Computed values

Compound	Symmetry	System	Method	Remark	Result	experiment
LiTiCoSn	F-43m	on the lattice of LiTiRhSn	HSE06 hybrid DFT	-	calculated smallest direct gap 1.810 eV; largest spin moment on one atom 0.000 μB	-
Sn4H6Cl10Ge4	P-1	-	MS0	-	calculated smallest direct gap 3.125 eV	-
BaFGaO<sub>4</sub>Sr<sub>2</sub>	I4/mcm	-	DD-PBE0	-	calculated smallest direct gap 6.751 eV	-
Cl<sub>6</sub>TiZn	R-3	-	MS-B86bl	-	calculated smallest direct gap 2.266 eV	-
BrN<sub>3</sub>O<sub>3</sub>Ru	P6<sub>3</sub>mc	at the lattice parameters of FeN<sub>3</sub>O<sub>3</sub>Br	HISS	-	calculated smallest direct gap 2.509 eV	-
GeO<sub>4</sub>Zr	I-4m2	-	DFT (PBEsol)	-	calculated smallest direct gap 3.400 eV	-
CaFeN<sub>2</sub>Sr	C2/m	uniaxial strain ε = -0.75% along [100]	HSE06 hybrid DFT	-	calculated smallest direct gap 2.227 eV; largest spin moment on one atom 3.220 μB; energy relative to the unstrained cell 0.153 meV/atom; uniaxial stress, positive in tension -0.309 GPa	-
HfS<sub>4</sub>Se<sub>2</sub>Ti<sub>2</sub>	Cm	-	HSE06+D3(BJ)	-	calculated smallest direct gap 0.918 eV	-
CsCu<sub>2</sub>P	I4<sub>1</sub>/amd	at 1 GPa	B3PW91	-	calculated smallest direct gap 2.410 eV	-
Be<sub>2</sub>STe<sub>3</sub>Zn<sub>2</sub>	Pmm2	at 1 GPa	HSE06 hybrid DFT	-	calculated smallest direct gap 2.364 eV; median energy of the optical transitions 6.197 eV	-
Ge<sub>4</sub>SSe<sub>3</sub>	Pm	uniaxial strain ε = -2% along [010]	DFT-LDA	doubtful: it relaxed to a cell whose proportions differ from the given one's by over 8%	calculated smallest direct gap 0.732 eV	-
AuLa<sub>2</sub>LiO<sub>2</sub>S<sub>2</sub>	P-4m2	-	HSE12s	-	calculated smallest direct gap 2.496 eV; hole mass (harmonic mean over directions) 0.681 m_e	-
Al<sub>2</sub>As<sub>3</sub>In<sub>2</sub>P	P3m1	-	vdW-DF-C09	-	calculated smallest direct gap 0.486 eV	-
Se<sub>2</sub>Si	Ibam	[100] axis strained by +1.5%, remaining dimensions unchanged	DFT-LDA	-	calculated smallest direct gap 2.327 eV	-
ScGaB2O6	R-3	on the lattice of LuScB2O6	HSE06 hybrid DFT	-	calculated smallest direct gap 5.779 eV; hole mass (harmonic mean over directions) 2.122 m_e	-
Be<sub>2</sub>BiGe<sub>2</sub>P<sub>3</sub>	C2	-	DFT-LDA	doubtful: the gap is so narrow that the bands may be crossed or inverted	calculated smallest direct gap 0.498 eV	-
C2N2Se	Cmce	at 4 GPa	HSE06+D3(BJ)	-	calculated smallest direct gap 4.323 eV	-
N<sub>2</sub>OTaY	P4mm	at 2.5 GPa	DFT-LDA	-	calculated smallest direct gap 1.179 eV	N2OTaY (alloy, Pnma) at ambient pressure: band gap 2.1 eV (diffuse reflectance)
C<sub>18</sub>H<sub>8</sub>N<sub>4</sub>O<sub>2</sub>	C2/m	at 0.5 GPa	rVV10	-	calculated smallest direct gap 1.431 eV	-
CdInLiSe<sub>3</sub>	Cm	-	HSEsol	-	calculated smallest direct gap 1.894 eV; hole mass (harmonic mean over directions) 0.444 m_e	-
PSn	R-3m	-	HSE06+D3(BJ)	doubtful	calculated smallest direct gap 0.626 eV	-
Ba<sub>3</sub>In<sub>2</sub>O<sub>6</sub>	I4/mmm	(001) biaxial strain, ε<sub>∥</sub> = -2.4%, ε<sub>⊥</sub> = 0	SCAN0	-	calculated smallest direct gap 4.033 eV; median energy of the optical transitions 10.90 eV	-
Ag<sub>3</sub>NbS<sub>3</sub>Te	R3m	at the lattice parameters of Ag<sub>3</sub>VS<sub>3</sub>Te	HSE12s	-	calculated smallest direct gap 2.701 eV	-
brookite O<sub>2</sub>Ti	Pbca	[001], [010] shear strain component = +3.38%	HSE06 hybrid DFT	-	calculated smallest direct gap 3.840 eV	unstrained O2Ti (brookite, Pbca): band gap 3.2 eV (approximate)
Br<sub>6</sub>CaSr<sub>2</sub>	C2/m	-	GLLB-SC	-	calculated smallest direct gap 7.734 eV	-
O<sub>4</sub>Si<sub>3</sub>	P2<sub>1</sub>/c	-	vdW-DF3-opt2	-	calculated smallest direct gap 0.897 eV	-
BaO<sub>8</sub>SrW<sub>2</sub>	I-4	-	DFT-LDA	-	calculated smallest direct gap 4.535 eV	-
SO2	Fm-3m	-	HSE06+D3(BJ)	-	calculated smallest direct gap 1.637 eV	-
CdPb<sub>4</sub>S<sub>5</sub>	I4	-	DFT (PBEsol)	-	calculated smallest direct gap 0.843 eV	-
BeCd<sub>2</sub>SSe<sub>2</sub>	Imm2	-	DFT-LDA	-	calculated smallest direct gap 0.880 eV	-
GaIn<sub>4</sub>P<sub>6</sub>Sc	Pmm2	-	r2SCAN meta-GGA	-	calculated smallest direct gap 1.430 eV	-
C<sub>2</sub>H<sub>2</sub>Cl<sub>4</sub>	P2<sub>1</sub>/c	at 0.5 GPa	r²SCAN+rVV10	-	calculated smallest direct gap 5.393 eV	-